{"formula": "Cd3SSe2", "sg": "P3m1, trigonal", "xc": "HSE06", "calculated smallest direct gap [eV]": 1.568}
{"formula": "ordered InP0.5As0.5", "sg": "I-42d, tetragonal", "xc": "HSE06", "calculated band gap [eV]": 0.86}
{"formula": "spinel ZnGa2O4", "sg": "Fd-3m", "xc": "r2SCAN", "mean lattice thermal conductivity at 300 K [W/(m K)]": 25.39, "mean lattice thermal conductivity at 300 K with a single isotope of each element [W/(m K)]": 25.84, "experiment": "thermal conductivity 22.9 W/(m K) (single crystal, 295 K, 2-omega method)"}
{"formula": "LuAgSSe", "sg": "R-3m, rhombohedral", "xc": "RS-DDH", "calculated smallest direct gap [eV]": 2.375}
{"formula": "B2NP", "sg": "Pmn21, orthorhombic", "xc": "PBEsol", "bulk modulus [GPa]": 228}
{"formula": "Pt2Cd intermetallic", "sg": "P-3m1, trigonal", "xc": "r2SCAN", "volume [Å³/atom]": 16.3}
{"formula": "germanium diselenide", "sg": "I-42d, tetragonal", "xc": "HSE06", "calculated band gap [eV]": 2.59, "experiment": "GeSe2 (amorphous): optical gap 2.18 eV (298 K, Tauc gap)"}
{"formula": "Ga2AlAs3 (gallium aluminum arsenide)", "sg": "P31m, trigonal", "xc": "HSE06", "calculated band gap [eV]": 1.52}
{"formula": "ordered Cd0.2Zn0.8O", "sg": "R3m, rhombohedral", "case": "+1% (0001) biaxial strain", "xc": "r2SCAN", "volume [Å³/atom]": 12.7}
{"formula": "MnCoNi2Te8 (manganese cobalt nickel telluride)", "sg": "C2/m, monoclinic", "xc": "PBEsol+DMFT", "remark": "not the ground state", "calculated band gap [eV]": 0.00}
{"formula": "Sr2BaPbTe4", "sg": "P2/m", "xc": "GW (G₀W₀@PBEsol)", "calculated smallest direct gap [eV]": 2.737}
{"formula": "Be4Se3O", "sg": "P-43m", "case": "-1% uniaxial strain along [110]", "xc": "GFN1-xTB (tight binding)", "volume [Å³/atom]": 14.7}
{"formula": "RbNa2Sc3Te6 (rubidium sodium scandium telluride)", "sg": "Cm, monoclinic", "xc": "HSE06", "mean distance from the Te site to its first shell of neighbours [Å]": 3.061}
{"formula": "Ta5Cr intermetallic", "sg": "C2/m, monoclinic", "case": "uniaxial strain ∥ [001]: +1%", "xc": "r2SCAN", "calculated band gap [eV]": 0.00}
{"formula": "InGaO3 (indium gallium oxide)", "sg": "Cmc21, orthorhombic", "case": "uniaxial strain ∥ [100]: -0.75%", "xc": "RS-DDH", "calculated smallest direct gap [eV]": 4.194, "experiment": "unstrained InGaO3 (β-Ga2O3 type, C2/m): band gap 3.3 eV (approximate)"}
{"formula": "NaCd2GaSe2S2", "sg": "Fmm2", "xc": "PET-MAD-S 1.6 (machine-learned potential)", "bulk modulus [GPa]": 44}